{"formula": "Al6 In1 P2 Sb5", "sg": "R3m", "xc": "DFT-PBEsol", "cell volume per atom [Å³/atom]": 27.3}
{"formula": "TaVN2", "sg": "P3m1", "xc": "DFT-PBEsol", "cell volume per atom [Å³/atom]": 11.6}
{"formula": "Al1 Cu2 O4 Sc1", "sg": "P-3m1", "xc": "SevenNet-0 (machine-learned potential)", "cell volume per atom [Å³/atom]": 11.6}
{"formula": "Al1 O4 Ru2", "sg": "Fd-3m", "case": "on the lattice of Fe2AlO4", "xc": "DFT-PBEsol", "average distance from each atom to its closest neighbor [Å]": 1.857, "⟨d⟩ from the Ru site to its 6 NNs [Å]": 2.075}
{"formula": "C1 Si2", "sg": "P3m1", "xc": "DFT (LDA)", "cell volume per atom [Å³/atom]": 12.3}
{"formula": "Cu1 Ni1", "sg": "Cmmm", "xc": "DFT-PBE", "a-axis length [Å]": 2.614, "b [Å]": 4.163, "c-axis length [Å]": 4.179, "mass per unit volume [g/cc]": 8.929, "average distance from each atom to its closest neighbor [Å]": 2.458, "shortest Ni nearest-neighbour distance [Å]": 2.458}
{"formula": "GeSb2Se2Te2", "case": "sheet", "xc": "DFT-HSE06", "remark": "doubtful: the step to a band edge, which was taken from another method's bands, may not hold here", "E_vac − E_VBM [eV]": 5.76}
{"formula": "Mo1 Nb1 S3 Se1", "sg": "P3m1", "xc": "GFN1-xTB (tight binding)", "cell volume per atom [Å³/atom]": 17.3}
{"formula": "InVTe3", "sg": "P3m1", "case": "+1% biaxial strain in the (0001) plane", "xc": "PBE+D3(BJ)", "calculated energy gap [eV]": 0.00}
{"formula": "Al3 La2 O9 Y1", "sg": "Cmmm", "case": "+1% biaxial strain in the (001) plane", "xc": "DFT-PBE", "cell volume per atom [Å³/atom]": 10.9}
{"formula": "Cu1 Ga1 Ni1 Pd1", "sg": "F-43m", "xc": "revPBE", "D(E) averaged from about 0.2 eV below to about 0.2 eV above EF [states/eV per atom]": 0.543, "mean Fermi speed [10⁵ m/s]": 5.525}
{"formula": "Ce1 O1 Rb1 Se1", "sg": "Pmm2", "case": "+2.4% biaxial strain in the (001) plane", "xc": "DFT-PBEsol", "D(E) averaged from about 0.2 eV below to about 0.2 eV above EF [states/eV per atom]": 1.561, "mean Fermi speed [10⁵ m/s]": 0.421, "spin polarization near EF [%]": 97.50, "highest spin moment of any atom [Bohr magnetons]": 0.755, "ΔE vs. the undeformed cell [meV/atom]": 5.431, "mean in-plane stress (negative in compression) [GPa]": 1.164}
{"formula": "Ag1 Se2 Tl1", "sg": "I-42d", "xc": "WC", "remark": "doubtful: it includes the strain energy of another functional's geometry", "relative energy E_rel (reference: P3m1 structure) [meV/atom]": -44.67}
{"formula": "ordered AlP0.5As0.5", "sg": "Pmn21", "case": "+1.6% biaxial strain in the (001) plane", "xc": "DFT-PBEsol", "remark": "without LO-TO splitting", "maximum zone-center phonon frequency (no LO-TO splitting) [cm⁻¹]": 408}
{"formula": "GaAl2PAs2", "sg": "P3m1", "case": "-0.75% uniaxial strain along [0001]", "xc": "GFN1-xTB (tight binding)", "ΔE vs. the undeformed cell [meV/atom]": 0.418, "uniaxial stress (+ tensile, − compressive) [GPa]": -0.805}
{"formula": "O4 Si1 Ti1", "sg": "P2", "xc": "r2SCAN+D3(BJ)", "remark": "doubtful", "hole effective mass (harmonic mean over directions) [m0]": 3.124}
{"formula": "As1 Au4 F1", "sg": "P-43m", "xc": "PET-MAD-S 1.6 (machine-learned potential)", "cell volume per atom [Å³/atom]": 23.9}
{"formula": "willemite-II Si3N4", "sg": "I-43d", "case": "at 12 GPa", "xc": "WC", "remark": "without LO-TO splitting", "maximum zone-center phonon frequency (no LO-TO splitting) [cm⁻¹]": 972, "experiment": "Si3N4 (P63/m) at ambient pressure: highest zone-centre phonon 1047 cm⁻¹ (Raman)"}
{"formula": "ordered CdS0.4Se0.6", "sg": "C2/m", "xc": "rSCAN", "remark": "doubtful: the gap is so narrow that the bands may be crossed or inverted", "calculated energy gap [eV]": 0.09}
{"formula": "BAlNP", "sg": "R3m", "case": "+2% biaxial strain in the (0001) plane", "xc": "DFT-PBEsol", "softest optical mode frequency at q = 0 (negative if unstable) [cm⁻¹]": 194.1, "one-third of the trace of the high-frequency dielectric tensor": 7.322}
{"formula": "beta-SiC", "case": "+4.5% shear strain between [001] and [110]", "xc": "GW (G0W0@LDA)", "calculated energy gap [eV]": 2.02, "experiment": "unstrained SiC (3C, F-43m): band gap 2.2 eV (298 K)"}
{"formula": "F1 Na2 O8 P1", "sg": "P3", "xc": "SevenNet-0 (machine-learned potential)", "remark": "doubtful", "softest optical mode frequency at q = 0 (negative if unstable) [cm⁻¹]": -100.4}
{"formula": "Ge2 Sc2 Te5", "sg": "P-3m1", "xc": "LDA (VWN)", "electron effective mass [m0]": 0.49}
{"formula": "ordered Sn0.25Si0.75", "sg": "P-4m2", "xc": "PET-MAD-S 1.6 (machine-learned potential)", "bulk modulus K [GPa]": 72}